## YbAs in Fm-3m
vdW-DF-cx results
K_0: 66 GPa
experiment: bulk modulus = 85 GPa (295 K, synchrotron powder X-ray diffraction under pressure)

## rock-salt BaSe in Fm-3m, cubic
r2SCAN meta-GGA results
K_0: 39 GPa
experiment: bulk modulus = 43 GPa (high-pressure x-ray diffraction)

## hauerite (MnS2) in Pa-3
BEEF-vdW results
K_0: 55 GPa
experiment: bulk modulus = 76 GPa (hauerite, powder, isothermal, static compression)

## 1T-TiSe2
LAK, Reuss's bound, as under hydrostatic pressure results
K_0: 24 GPa

## spinel FeV2O4
B3LYP results
K_0: 176 GPa

## rhombohedral Ca2N in R-3m, rhombohedral
MS2 results
K_0: 36 GPa
experiment: bulk modulus = 45 GPa (synchrotron powder XRD in a diamond-anvil cell at room temperature)

## sperrylite (PtAs2)
LAK results
K_0: 128 GPa
experiment: bulk modulus = 224 GPa (cubic pyrite, powder, synchrotron X-ray diffraction in diamond anvil cell)

## NaCl-type LaTe
BLYP results
K_0: 47 GPa
experiment: bulk modulus = 60.6 GPa

## cubic AlSb in F-43m, cubic
PET-OMat, Reuss's bound at 300 K, on a structure that the potential relaxed and DFT didn't results
K_0: 48 GPa
experiment: bulk modulus = 58.1 GPa

## triclinic FeGe(OH)6 in P1, triclinic
RPBE results
K_0: 57 GPa
experiment: FeGe(OH)6 (tetragonal stottite, P42/n): bulk modulus = 78.4 GPa (single crystal, 300 K, high-pressure single-crystal X-ray diffraction)

## L12 ZrRh3 in Pm-3m
optB86b-vdW results
K_0: 228 GPa

## paraelectric SbSI in Pnma
r2SCAN+rVV10 results
K_0: 22 GPa